Simulation summary

We ran PW91 on Cu3Au-type Pt$_{3}$Zn and found that its bulk modulus is 210 GPa.
When ScLaLuAlO$_{6}$ (R3) is calculated with GGA-PBE (remark: doubtful), the hole mass (harmonic mean over directions) is 1.162 m_e.
When W3ZrSe4Te4 (P3m1) is calculated with rev-vdW-DF2, the volume is 24 Å³/atom.
We ran GGA-PBEsol on Si$_{3}$CGe$_{2}$ (P3m1) (+1.5% biaxial strain parallel to (0001)) and found that its strain normal to the (0001) plane is -0.588 %.
We ran GGA-PBEsol on FePt$_{2}$Ni (Cmmm) (+2% biaxial strain parallel to (001)) and found that its density of states within about 0.4 eV of the Fermi level is 1.206 states/eV per atom, its largest spin moment on one atom is 2.977 μB and its mean in-plane stress, positive in tension is 8.196 GPa.
We ran GGA-PBEsol on Li4Mn4PAs3 (Amm2) and found that its formation energy is -0.5 eV/atom.
We ran GGA-PBEsol on SrAg2As2 (P4/nmm) and found that its density of states within about 0.2 eV of the Fermi level is 0.301 states/eV per atom.
Measurements on Ba2Cu3O4Cl2 (I4/mmm) find a volume of 19.10 Å³/atom (diffraction). When Ba$_{2}$Cu$_{3}$O$_{4}$Cl$_{2}$ (I4/mmm) is calculated with SevenNet-0 (machine-learned potential), the volume is 20 Å³/atom.
We ran r2SCAN meta-GGA on NaVW$_{2}$O$_{8}$ (P2/c) and found that its largest spin moment on one atom is 1.790 μB.
When In$_{6}$P$_{5}$As (P3m1) is calculated with PW91 (remark: doubtful: it includes the strain energy of another functional's geometry), the formation energy is -0.3 eV/atom.
We ran rigid-ion Morse (force field) on GeSi$_{2}$O$_{6}$ (C2) (-2% [001] uniaxial strain) and found that its lowest optical phonon at the zone centre (negative if imaginary) is 136.7 cm⁻¹.
When Sr$_{2}$TiN$_{2}$Br$_{2}$ (I4/mmm) (P = 5 GPa) is calculated with SevenNet-l3i5+D3(BJ) (machine-learned potential), the volume is 18 Å³/atom.
We ran GGA-PBE on GeHf5N8 (I-4) (+1% biaxial strain in the (001) plane) and found that its energy relative to the unstrained cell is 1.788 meV/atom and its mean in-plane stress, positive in tension is 2.405 GPa.
We ran PBE+D3(BJ) on HfZrS4 (P-3m1) (+1.2% biaxial strain in the (0001) plane) and found that its lattice constant a is 3.660 Å, its lattice constant c is 22.83 Å, its density is 4.991 g/cm³, its mean distance to the nearest neighbour is 2.555 Å, its shortest distance from Zr to its first shell of neighbours is 2.562 Å and its longest distance from Zr to its first shell of neighbours is 2.562 Å.
When Li2ZnTiH8 (P-1) (at 15 GPa) is calculated with GGA-PBEsol, the density is 3.094 g/cm³, the mean distance to the nearest neighbour is 1.731 Å, the shortest distance from Li to its first shell of neighbours is 1.747 Å, the longest distance from Li to its first shell of neighbours is 2.000 Å and the change in volume is -26.11 %.
When ordered GaSe$_{0.75}$S$_{0.25}$ (P3m1) (+3.6% [11$\bar{2}$0]/[0001] shear strain) is calculated with SCAN, the calculated band gap is 1.4 eV.
When GaAl$_{2}$AsSb$_{2}$ (P3m1) (-2.25% biaxial strain parallel to (0001)) is calculated with GGA-PBEsol, the lowest optical phonon at the zone centre (negative if imaginary) is 40.87 cm⁻¹.
When Ti2V2WMo (C2/m) is calculated with r2SCAN meta-GGA, the volume is 16 Å³/atom.
When InGaAlP$_{3}$ (Cm) (-4.5% [010] uniaxial strain) is calculated with r2SCAN meta-GGA (remark: doubtful), the mean electron effective mass is 0.36 m_e.
We ran vdW-DF on ordered PbHf$_{0.5}$Ti$_{0.5}$O$_{3}$ (Pmm2) and found that its calculated smallest direct gap is 2.554 eV.
When ordered W$_{0.25}$Mo$_{0.75}$Se$_{1.5}$Te$_{0.5}$ (P3m1) (-1% [1$\bar{1}$00] uniaxial strain) is calculated with rev-vdW-DF2, the mean transverse strain is 0.205 %.
We ran PBE+D3 on ordered Ge$_{1.5}$Si$_{1.5}$N$_{4}$ (P$\bar{6}$) (+3% biaxial strain parallel to (0001)) (remark: doubtful) and found that its hole mass (harmonic mean over directions) is 2.186 m_e.
We ran r2SCAN meta-GGA on ordered Cd$_{0.75}$Zn$_{0.25}$S (Cm) (+1.2% [100] uniaxial strain) and found that its hole mass (harmonic mean over directions) is 0.430 m_e, its energy relative to the unstrained cell is 0.558 meV/atom and its uniaxial stress, positive in tension is 0.698 GPa.
We ran PBEsol+D3 on RbPb2I5 (I4/mcm) and found that its hole mass (harmonic mean over directions) is 0.826 m_e.